Be4 Cd1 S3 Se2 (space group R3m) / DFT (PBEsol) / computed smallest direct gap 2.094 eV
ordered Sn₀.₂₅Si₀.₂₅Ge₀.₅ (space group P3m1), +1.5% uniaxial strain along [1-100] / DFT (PBE) / mean transverse strain -0.309 %
ordered MoS₁.₅Se₀.₅ (space group P3m1) / DFT-LDA / computed smallest direct gap 1.433 eV
ordered PbTe₀.₅S₀.₅ (space group P4/mmm) / DFT (PBEsol) / shear modulus (Hill average) 28.48 GPa / Young's modulus (Hill average) 71.76 GPa / elastic constant C11 88.43 GPa / elastic constant C12 53.83 GPa / elastic constant C13 7.83 GPa / elastic constant C33 132.5 GPa
Mg2TiSiO6 (space group R3) / DFT-LDA / mean electron mass 2.04 electron masses
Na2O (space group Fm-3m), +4.5% shear strain between [001] and [110] / r2SCAN+D3(BJ) / computed smallest direct gap 2.735 eV
rock-salt RbBr (space group Fm-3m) / DFT (PBE) / density 3.173 g/cm³ / mean distance to the nearest neighbour 3.511 Å / lattice constant a 7.022 Å / mean distance from the Br site to its 6 nearest neighbours 3.511 Å [measured: density = 3.35 g/cm³ (cubic, 298 K), a = 6.86 Å]
G-phase Ti₆Ni₁₆Ge₇ / r2SCAN meta-GGA / density of states within about 0.4 eV of the Fermi level 0.645 states/eV per atom
orthorhombic Ba₂LaCu₃O₇, -1% biaxial strain in the (001) plane / r2SCAN meta-GGA / volume 13.6 Å³ per atom
ZnTiCS (space group R3m) / DFT (PBE) / volume 16.8 Å³ per atom
hexagonal close-packed Os, at 7.5 GPa / DFT (PBEsol) / volume 13.7 Å³ per atom [measured: Os (P63/mmc) at ambient pressure: volume = 13.98 Å³/atom (diffraction)]
Ge1 O6 Si2 (space group C222), +3% biaxial strain in the (001) plane, other dimensions held / DFT (PBE) / computed smallest direct gap 4.272 eV
WMoP2I2 (space group Pmc21), -3% biaxial strain in the (010) plane / r2SCAN+D3(BJ) / lattice constant a 3.331 Å / lattice constant b 12.84 Å / lattice constant c 5.996 Å / density 7.715 g/cm³ / mean distance to the nearest neighbour 2.518 Å / shortest distance from P to its first shell of neighbours 2.403 Å
ordered NbAs₀.₂₅P₀.₇₅ (space group C2), +1.5% shear strain between [001] and [010] / DFT-LDA / energy relative to the unstrained cell 1.231 meV/atom / shear stress 1.688 GPa
PbPd2O3 (space group Cmmm) / PET-MAD-S 1.6 (machine-learned potential) / volume 14.7 Å³ per atom
ordered GeZr₀.₅Ti₀.₅O₃ (space group I4mm) / DFT (PBE) / density 4.492 g/cm³ / mean distance to the nearest neighbour 1.961 Å / lattice constant a 5.438 Å / mean distance from the Ge site to its 4 nearest neighbours 2.242 Å